DFT results

| crystal | symmetry | case | method | theoretical smallest direct gap [eV] | lab value |
|---|---|---|---|---|---|
| SnSi5C6 | P3m1 | -3% uniaxial strain along [1-100], other dimensions held | HSE06@PBE | 3.251 | - |
| monoclinic Se5Te | No. 5 | - | r2SCAN+D3(BJ) | 0.569 | - |
| tetragonal bismuth oxyselenide (Bi2O2Se) | No. 139 | -0.75% strain applied along the [001] axis | DFT (PBE) | 1.307 | - |
| 24R-zinc sulphide | - | biaxial ε∥ = +1.5%, (11-20) plane | DFT (PBE) | 1.858 | unstrained ZnS (zinc blende, F-43m): band gap 3.7 eV |
| Mg2Cd4S3Se3 | P3m1 | at 8 GPa | HSE06@PBE | 2.119 | - |
| tetragonal zinc tin oxide (ZnSn3O4) | No. 99 | - | HSE06@PBE | 2.300 | - |
| rhombohedral lead aluminum hafnium oxide (PbAl2HfO6) | No. 155 | at the lattice parameters of BaAl2HfO6 | HSE06@PBE | 4.668 | - |
| SnPb2S3 | Immm | +3% biaxial strain in the (001) plane | HSE06 hybrid DFT | 0.392 | - |
| tetragonal indium gallium aluminum arsenide (InGa2Al2As5) | No. 119 | biaxial ε∥ = +3%, (001) plane | HSE06+D3(BJ) | 1.119 | - |
| Hf2SSe3 | P3m1 | - | r2SCAN meta-GGA | 1.537 | Hf2SSe3 (alloy, P-3m1): band gap 1.35 eV (300 K, optical absorption edge) |
| tetragonal barium zirconium tin oxide (Ba3ZrSn2O9) | No. 123 | biaxial ε∥ = -1.2%, (001) plane | PBE0@PBE | 3.966 | - |
| ScInSe2Te | - | isolated sheet | DFT (PBE) | 1.345 | - |